NaBiZr2O6 in #12; LAK (remark: doubtful: it includes the strain energy of another functional's geometry); heat of formation: -2.76 eV/atom
Au in Fm-3m; PET-OMat-S (machine-learned potential); V/N: 17.9 A^3/atom [experiment: volume 16.88 Å³/atom (293 K, diffraction)]
Bi4SeTe5, neutral missing Te atom (V_Te) (site 2 of 3) in a sheet, 20-atom cell; DFT-PBEsol (remark: doubtful); electron affinity (EA): 4.44 eV
Nb3MoCN2 in I4mm; DFT-r2SCAN; V/N: 11.9 A^3/atom
BaTiO3 in Amm2, neutral H interstitial, 30-atom cell, from the pure elements; MACE-MPA-0 (machine-learned potential); energy of formation: 0.30 eV
MoFeGa in #107, (100) surface plane, 7.1 Å film; DFT-PBEsol (remark: doubtful); work function Φ: 4.07 eV
wurtzite SiC, (10-10) surface plane, 5.3 Å film, hydrogen-capped; HSE06@PBE; electron affinity (EA): 1.24 eV
MnNiAs in F-43m, (110) surface, 4.0 Å film; DFT-PBE; DOS within ~0.2 eV of EF: 0.693 states/eV per atom; electron spin polarization in an energy window around EF: 33.72 %; maximum site-projected spin moment: 3.653 μB
TiCo4Al in #216, neutral missing Al atom (V_Al), 24-atom cell, from the pure elements; DFT-PBEsol (remark: doubtful: the cells may be in different spin or electronic states, so their differences needn't come from the stated change); energy of formation: 3.29 eV
AlCu in #166, Pd-for-Cu substitution (Pd_Cu), 1 in 16; DFT-PBEsol; cell parameter a: 2.754 Å; c-axis length: 12.23 Å; avg. dopant–NN distance (12 neighbors): 2.693 Å; lattice volume change on a per-atom basis: 0.328 %
fluorite-type CoSi2 in #225; AM05; DOS within ~0.4 eV of EF: 0.380 states/eV per atom
Hf5CP2N2 in #8; PET-OMat-S (machine-learned potential); isotropic shear modulus μ (Hill approximation): 102.9 GPa; Hill-averaged Young's modulus: 258.7 GPa; max. Γ phonon freq. (computed cell): 553.5 cm^-1; Hf5CN4–Hf5CP4 mixing energy (I4/m endmembers as reference): 190.9 meV per atom; νH: 0.257; vL (polycrystal): 5.248 km s⁻¹
Hf2GeSi3 in #5; MACE-MPA-0 (machine-learned potential); heat of formation: -0.45 eV/atom
AlN in #160, Pb-for-Al substitution (Pb_Al), under +2.25% of biaxial strain in the (111) plane, 1 in 16; DFT-r2SCAN; M_tot per cell: 1 μB; maximum site-projected spin moment: 0.162 μB
MnNiAl2 in #123; DFT-PBEsol; DOS within ~0.4 eV of EF: 0.605 states/eV per atom; electron spin polarization in an energy window around EF: -36.03 %; maximum site-projected spin moment: 1.091 μB
Na2MgSn in #194, (10-10) surface plane, 4.3 Å film; DFT-PBE; electron affinity (EA): 2.07 eV
NbWSi4 in C2/m; PET-OMAD-S (machine-learned potential); compression modulus: 185 GPa
Ag4Bi4Se7S in #160; PET-OMat-S (machine-learned potential); heat of formation: -0.25 eV/atom
In2AlPAs2 in #8; LAK (remark: doubtful: the result may owe much to the strain of another method's geometry); CBM effective mass: 0.12 m_0
TiSiC2 in P3m1; DFT-r2SCAN; heat of formation: -0.29 eV/atom
BaPtP in #198, As-for-P substitution (As_P), 1 in 16; DFT (LDA); cell parameter a: 6.465 Å; avg. dopant–NN distance (3 neighbors): 2.455 Å; lattice volume change on a per-atom basis: 0.559 %
rutile SnO2 in #136, (001) surface plane, 6.4 Å film; HSE06@PBE; calculated minimum vertical band gap: 2.446 eV [experiment: SnO2 (P42/mnm): band gap 3.5 eV (n-type electrode)]
Ge3Sn3N8 in Pm; DFT-PBE (remark: doubtful: it includes the strain energy of another functional's geometry); heat of formation: 0.23 eV/atom
Al2PAs in R3m, (11-20) surface, 5.9 Å film; rSCAN; electron affinity (EA): 5.20 eV
HfTiSSe3 in #156; PBE+D3(BJ); DOS within ~0.4 eV of EF: 0.204 states/eV per atom
Cs2KRbS6 in Cm; PBEsol+D3; V/N: 28.6 A^3/atom
face-centered cubic Yb; DFT-r2SCAN; cell parameter a: 5.373 Å; theoretical density: 7.410 g/cm³; average nearest-neighbour interatomic distance: 3.799 Å; separation of the closest pair of atoms: 3.799 Å [experiment: a = 5.486 Å, density 6.98 g/cm³ (fcc, 293 K)]
TaNi2, (110) film, about 11 Å thick; DFT-PBE; cell parameter a: 4.491 Å; unit cell dimension b: 7.891 Å; average nearest-neighbour interatomic distance: 2.534 Å; distance between the outermost atomic planes: 8.926 Å
In2AlSb3 in P3m1, neutral F interstitial, 24-atom cell, from the pure elements; PET-MAD-S 1.6 (machine-learned potential); energy of formation: -3.29 eV
CaNi2O4 in #88; DFT-PBE; hole effective mass mh* harmonically averaged over directions: 2.506 m_0; maximum site-projected spin moment: 0.707 μB
WMoTe4 in #11, neutral H in an interstitial position (H_i), 24-atom cell, from the pure elements; rev-vdW-DF2 (remark: doubtful: it includes the strain energy of another functional's geometry); energy of formation: 0.65 eV
GeSb2S4 in R3m, neutral Ge-on-Sb antisite (site 1 of 2), 28-atom cell, from the pure elements; rVV10; energy of formation: -0.11 eV